Al3GaZn2O8 in #166, indium substitutional on zinc, 1-in-4 replacement; DFT (r2SCAN) (remark: doubtful); net spin moment of the cell: 0.125 μB; largest spin moment on one atom: 0.038 μB
InAl3 in #221; DFT (PBE); density of states within about 0.4 eV of the Fermi level: 0.448 states/eV per atom; energy of mixing from Al and In in the Fm-3m structure: 167.3 meV/atom
La2OS2 in Pnma; PET-MAD-S 1.6 (machine-learned potential); volume: 23.3 Å³/atom
Ba4Ru2TaNbO12 in I4/mmm; DFT (PBE) (remark: doubtful: it includes the strain energy of another functional's geometry); formation energy: -2.37 eV/atom
Tl3AlGa2Se5Te in Cm; r2SCAN+D4; energy of mixing from Tl3Ga3Se5Te and Tl3Al3Se5Te in the Cm structure: -3.312 meV/atom
scheelite-type WPbO4; DFT (r2SCAN); volume: 15.1 Å³/atom; vs expt.: volume = 14.81 Å³/atom (290 K, diffraction)
orthorhombic SnF2, (001) face, film thickness 16.3 Å; DFT (PBEsol); ionization energy: 5.64 eV
bct Sn in I4/mmm, (100) surface, 7.9 Å film; LDA (VWN) (remark: doubtful: it includes the strain energy of another functional's geometry); surface energy: 0.69 J/m2; vs expt.: Sn (I41/amd): mean surface energy = 0.685 J/m² (solid-vapour, at the melting point)